First-principles data

ordered TlGaS0.5Te1.5 (P3m1) by rVV10 => shear modulus (VRH average) 11.49 GPa, Hill-averaged Young's modulus 30.01 GPa, C11 51.22 GPa, C12 17.77 GPa, C13 13.47 GPa, C33 42.02 GPa
InAl2P2As (P3m1) by LDA => volume per atom 22.4 Å³ per atom
ordered In0.2Ga0.8P0.8Sb0.2 (R3m) by r²SCAN (remark: doubtful: the gap is so narrow that the bands may be inverted) => CBM effective mass 0.16 m_e
Pd2Ag2Al (I4/mmm) by WC => volume per atom 15.3 Å³ per atom
Sn3NO4F3 (R3), 5 GPa by HISS => calculated direct gap Eg,dir 2.716 eV
BaCdCu (P-6m2) by HSE => C13 19.44 GPa, C33 32.06 GPa, C44 9.24 GPa, ν_VRH 0.403, longitudinal wave velocity of the polycrystalline aggregate 2.522 km/s, polycrystalline shear wave velocity 1.016 km/s
MgB2Se2S2 (Cm) by GGA-PBEsol => ε∞ (isotropic average) 6.376, directionally averaged long-wavelength refractive index 2.525
theta-Al2O3 (C2/m), at 3 GPa by HSE06+BSE => refractive index n at 589 nm with electron-hole interaction 1.789; vs lab value: Al2O3 (sapphire, R-3c) at ambient pressure: refractive index = 1.76 (visible)
InAl2NP2 (Imm2), 4 GPa by AM05 => volume per atom 17.7 Å³ per atom
super-Cmcm InSb by GGA-PBEsol (remark: without LO-TO splitting) => highest Γ-point phonon frequency 134 1/cm; vs lab value: InSb (zinc blende, F-43m): highest zone-centre phonon = 180 cm⁻¹ (Raman spectroscopy)
CuSi2P3 (Imm2) by r²SCAN => shear modulus (VRH average) 63.89 GPa, Hill-averaged Young's modulus 159.6 GPa, ν_VRH 0.249, longitudinal wave velocity of the polycrystalline aggregate 7.602 km/s, polycrystalline shear wave velocity 4.396 km/s, elastic-constant Debye temperature TD 556.4 K
Ga3Al2NSb4 (R3m) by GGA-PBEsol => wavenumber of the lowest-lying optical phonon at the Brillouin zone centre (negative if imaginary) -76.57 1/cm
ordered Mg0.25Hg0.25Cd0.5Te (Cm) by AM05 => volume per atom 34.6 Å³ per atom
CuAl (Pm-3m), +2.4% biaxial strain in (001), no Poisson relaxation by LDA => calculated band gap Eg 0.00 eV; vs lab value: unstrained CuAl (body-centered orthorhombic): band gap = 0 eV (metallic, no gap)
Fe2CuAl3 (P4/mmm) by PET-OMat-S (machine-learned potential) => incompressibility 147 GPa
Al4AsSb3 (P3m1) by r2SCAN+D3(BJ) => calculated direct gap Eg,dir 0.768 eV
Ag2CdSnSe2S2 (Pm) by HSE => E_form -0.38 eV atom⁻¹
Nb3In (Cmmm) by GGA-PBEsol => dimensionless electron–phonon coupling λel-ph 0.829, electron mean free path at 300 K 3.447 nm
HgPb2I4 (C2/m) by r²SCAN (remark: without LO-TO splitting) => highest Γ-point phonon frequency 114 1/cm
Hf2CoCu (Fm-3m) by HSE (remark: without LO-TO splitting) => highest Γ-point phonon frequency 158 1/cm
ordered In0.2Al0.8As0.8P0.2 (R3m) by r²SCAN => E_form -0.58 eV atom⁻¹
Cu3Pd (R-3m) by HSE12s => calculated band gap Eg 0.00 eV; vs lab value: Cu3Pd (Fm-3m): band gap = 0 eV (a metal, no gap)
LiTaN2 (I-42d) by r²SCAN => E_form -1.20 eV atom⁻¹
Y2CS (R3m), -1.5% biaxial strain in the (11-20) plane by r²SCAN => a 3.648 Å, unit-cell edge length c 19.30 Å, density 4.910 g/cm³, average nearest-neighbor distance ⟨dNN⟩ 2.562 Å, shortest S–X distance (X in the first shell) 2.809 Å, distance from S to its farthest first-shell neighbor 2.853 Å
NbAu5 (Cmmm) by MACE-MPA-0 (machine-learned potential) (remark: doubtful: it relaxed to a cell whose proportions differ from the given one's by over 8%) => shear modulus (VRH average) 29.13 GPa, Hill-averaged Young's modulus 81.86 GPa, ν_VRH 0.405, longitudinal wave velocity of the polycrystalline aggregate 3.330 km/s, polycrystalline shear wave velocity 1.330 km/s, elastic-constant Debye temperature TD 170.8 K
Zr3Nb3SiAs2 (P-62m) by SevenNet-0 (machine-learned potential) => E_form -0.80 eV atom⁻¹
Ti5MoSi2 (P-4m2) by r²SCAN => near-Fermi-level density of states (DOS, window half-width ≈ 0.2 eV) 1.308 states/eV per atom
AuAsTe4 (C2/m), uniaxial strain ∥ [100]: +0.75% by MACE-MPA-0 (machine-learned potential) => volume per atom 27.6 Å³ per atom
Sb3PS2Se4 (Cm) by rVV10 => volume per atom 27.0 Å³ per atom
SrCO3 (R3m), uniaxial strain ∥ [0001]: -1.5% by r²SCAN => total energy per atom referenced to zero strain 0.590 meV/atom, stress along the uniaxial loading direction (positive for tension) -0.641 GPa
PbRuTeO6 (P312), +1% biaxial strain parallel to (0001) by LDA => magnetization M 0.22 Bohr magnetons per atom
BeCa2O3 (Imm2) by r2SCAN+D3(BJ)-ATM => wavenumber of the lowest-lying optical phonon at the Brillouin zone centre (negative if imaginary) -186.3 1/cm, ε∞ (isotropic average) 3.686, directionally averaged long-wavelength refractive index 1.920